DFT results

β-P₄Ru in P1̄
functional: r²SCAN0
calculated least direct gap: 3.00 eV
lab value: band gap 0.64 eV (h, triclinic, powder, 400 to 550 K, thermal gap, twice the resistivity activation energy, resistivity vs temperature)

CdCsInTe₃ in C2/c, structure from r2SCAN with the rVV10 vdW correction
functional: PBE0
calculated band gap: 2.8 eV
lab value: band gap 1.78 eV (monoclinic)

orthorhombic N₂SiZn in Pna2₁
functional: HSE06
calculated least direct gap: 5.16 eV

PRe₂ in Pnma
functional: r2SCAN
volume: 14 Å³ per atom
lab value: volume 13.62 Å³/atom (diffraction)

Ca4LaO(BO3)3 in Cm
functional: r²SCAN+D3
energy of formation: -3.3 eV per atom

TiBr4 in Pa-3
functional: HSE06
volume: 47 Å³ per atom
lab value: volume 35.67 Å³/atom (diffraction)

Cs₂MgSe₈Sn₃ in P2₁2₁2₁
functional: HSE06+D3
lattice constant a: 7.813 Å
lattice constant b: 12.392 Å
lattice constant c: 18.262 Å
lab value: a = 7.905, b = 12.766, c = 18.474 Å (293 K, diffraction, on the paper's own axes)

Ca₃LiO₆Os in R3̄c
functional: BEEF-vdW
volume: 13 Å³ per atom
lab value: volume 12.17 Å³/atom (290 K, diffraction)

YAB (YAl3(BO3)4) in R32
functional: r2SCAN
calculated band gap: 6.1 eV
lab value: optical gap 7.29 eV (vacuum-ultraviolet transmission cutoff)

K2NiF4-type O₄Sr₂Ti
functional: HSE06+D3
static permittivity: 42
lab value: static permittivity 50

D023 Al₃Zr in I4/mmm
functional: r²SCAN+D4
lattice constant a: 3.990 Å
lattice constant c: 17.178 Å
lab value: a = 4.01, c = 17.3 Å (D0_23)

Li2ZrF6 in P-31m
functional: HSE06+D3
energy of formation: -3.6 eV per atom

PdPb2 in I4/mcm
functional: r²SCANh
lattice constant a: 6.849 Å
lattice constant c: 5.989 Å
lab value: a = 6.863, c = 5.84 Å (powder XRD)

manganosite (MnO)
functional: HSE06
TO phonon at Γ: 247 cm⁻¹
lab value: zone-centre TO phonon 262 cm⁻¹ (rocksalt, 298 K, IR reflectance)

EuGeK₂Se₅ in P2₁/c
functional: BLYP
remark: it relaxed far from the starting structure
lattice constant a: 12.151 Å
lattice constant b: 10.435 Å
lattice constant c: 9.277 Å
cell angle β: 90.10 degrees

antifluorite Mg₂Pb
functional: r²SCAN+D4
bulk modulus: 43 GPa
lab value: bulk modulus 38.6 GPa (Voigt average from measured stiffnesses)